First-principles data

## Pb2HgS2Cl2 (C2/m), +1% (001) biaxial strain
PBEsol results
remark: doubtful: it relaxed to a cell whose proportions differ from the given one's by over 8%
V/N: 28.8 A^3/atom

## Ti2IrAl5 (C2/m)
PBEsol results
V/N: 15.2 A^3/atom

## Mn2CoAl3 (P4/mmm)
LDA results
remark: doubtful: it relaxed to a cell whose proportions differ from the given one's by over 8%
V/N: 11.7 A^3/atom

## U2Co3Si (P63/mmc), +1.2% (0001) biaxial strain
r2SCAN results
remark: doubtful
V/N: 14.3 A^3/atom

## PbSrHf2O6 (P4/mmm), at 6 GPa
r2SCAN results
V/N: 13.5 A^3/atom

## Ni2AuCuSn4 (P-3m1)
MACE-MPA-0 (machine-learned potential) results
V/N: 19.4 A^3/atom

## stannite Cu2HgGeS4, -3% (110) biaxial strain
MACE-MPA-0+D3(BJ) (machine-learned potential) results
V/N: 19.1 A^3/atom
measured: unstrained Cu2HgGeS4 (I-42m): volume = 19.84 Å³/atom (diffraction)

## ordered GaSe0.25S0.75 (Pm)
rev-vdW-DF2 results
V/N: 22.7 A^3/atom